First-principles data

We ran HSE06 on orthorhombic OsSb2 (osmium antimonide) [Pnnm, no. 58] and found that its theoretical smallest direct band-gap energy Eg,dir is 1.47 eV. We ran r²SCANh on ScCl3 [R-3] and found that its theoretical smallest direct band-gap energy Eg,dir is 5.21 eV. When Rb2TeI6 [Fm-3m] is calculated with HSE06, corrected for spin-orbit coupling, the theoretical smallest direct band-gap energy Eg,dir is 1.98 eV. We ran G₀W₀@r²SCAN on perovskite NdScO3 (at the r2SCAN geometry) (remark: 4f levels left out) and found that its theoretical smallest direct band-gap energy Eg,dir is 6.89 eV. Experiment gives NdScO3 (Pnma) a band gap of 5.52 eV (film, ellipsometry). We ran HSE06+D3 on defect chalcopyrite HgGa2Se4 and found that its theoretical smallest direct band-gap energy Eg,dir is 1.97 eV. Experiment gives it a smallest direct gap of 1.95 eV (thiogallate, 300 K, optical). When orthorhombic K3Cu3Th2S7 (potassium copper thorium sulfide) [Cmcm, no. 63] (at the r2SCAN geometry) is calculated with DD-RSH-CAM with spin-orbit coupling, the theoretical smallest direct band-gap energy Eg,dir is 3.11 eV. Measurements on it find an optical gap of 2.49 eV (at an unstated temperature, by optical spectroscopy). We ran HSE06 on orthorhombic HoCoO3 (holmium cobalt oxide) [Pnma, no. 62] (remark: 4f levels left out) and found that its theoretical smallest direct band-gap energy Eg,dir is 3.25 eV. We ran r²SCANh on monoclinic La2Ti2O7 (at the r2SCAN geometry) and found that its theoretical smallest direct band-gap energy Eg,dir is 4.21 eV. Experimentally, it has a band gap of 3.8 eV (monoclinic perovskite).